According to r2SCAN, SrZnWO5 (space group C2/c, #15) has a mean atomic volume of 13.6 Å³ per atom.
At the LDA level, delafossite silver indium oxide (space group R-3m, #166) shows a mean atomic volume of 14.3 Å³ per atom. Measurements on it find a volume of 14.63 Å³/atom (diffraction).
At the PBEsol level, CaCuAgSi2 (space group I-4m2, #119) shows a mean atomic volume of 17.2 Å³ per atom.
According to LDA, Sc2GeC (space group P63/mmc) has a mean atomic volume of 15.8 Å³ per atom.
At the MACE-MPA-0 (machine-learned potential) level, CsAgLi2Sn2S4 (space group Cm) shows a mean atomic volume of 32.6 Å³ per atom.
According to PBEsol, V8Pd (space group I4/mmm) (at 4.5 GPa) has a mean atomic volume of 12.8 Å³ per atom.
According to SevenNet-0 (machine-learned potential), RbIF6 (space group R-3, #148) has a mean atomic volume of 18.6 Å³ per atom.
At the MACE-MPA-0 (machine-learned potential) level, YRuO3 (space group Pnma) (+1.6% biaxial strain in the (010) plane) shows a mean atomic volume of 11.9 Å³ per atom.
According to MACE-MPA-0 (machine-learned potential), Ba2CrNbS4O2 (space group I4/mmm) (remark: not the ground state) has a mean atomic volume of 20.4 Å³ per atom.
According to r2SCAN+D4, Ba4SeTe3 (space group Pmmm, #47) (-0.8% equibiaxial strain in (001)) has a mean atomic volume of 41.4 Å³ per atom.
According to PBEsol, Na2Cu2ZrS4 (space group C2/m, #12) has a mean atomic volume of 18.0 Å³ per atom.
At the HSE06 level, KICl2 (space group R-3m) shows a mean atomic volume of 34.0 Å³ per atom. As measured, KICl2 (P21/c) has a volume of 33.47 Å³/atom (diffraction).
At the LAK level, MgLaNS (space group P4/mmm, #123) shows a mean atomic volume of 19.6 Å³ per atom.
According to PET-OMAD-S (machine-learned potential), ScZrW4 (space group F-43m, #216) (-0.75% equibiaxial strain in (111)) has a mean atomic volume of 17.9 Å³ per atom.
At the HSE06 level, VMo2 (space group C2/m, #12) shows a mean atomic volume of 14.5 Å³ per atom.
According to r2SCAN, VIrGa (space group P-62m) has a mean atomic volume of 14.0 Å³ per atom.
At the HSE06 level, Ga3B4P7 (space group I-4m2, #119) (at 3 GPa) shows a mean atomic volume of 14.7 Å³ per atom.
At the PET-OMat-S (machine-learned potential) level, AlZn3 (space group R-3m, #166) (-3% equibiaxial strain in (0001)) shows a mean atomic volume of 15.5 Å³ per atom.
At the r2SCAN level, AgSc3As2Se2 (space group P-4m2, #115) shows a mean atomic volume of 27.9 Å³ per atom.
At the LDA level, Cu2SnTe3 (space group Cm, #8) shows a mean atomic volume of 27.6 Å³ per atom.
At the HSE06 level, CuGe2Te3 (space group Imm2, #44) shows a mean atomic volume of 25.0 Å³ per atom.
According to PBEsol, YNiCuSi2 (space group I-4m2, #119) has a mean atomic volume of 14.9 Å³ per atom.
According to r2SCAN, Zr4GaC2S (space group P-6m2, #187) has a mean atomic volume of 16.3 Å³ per atom.
According to r2SCAN+D3(BJ), Nb4C2SeSTe2 (space group Cm, #8) (+0.5% equibiaxial strain in (100)) has a mean atomic volume of 18.1 Å³ per atom.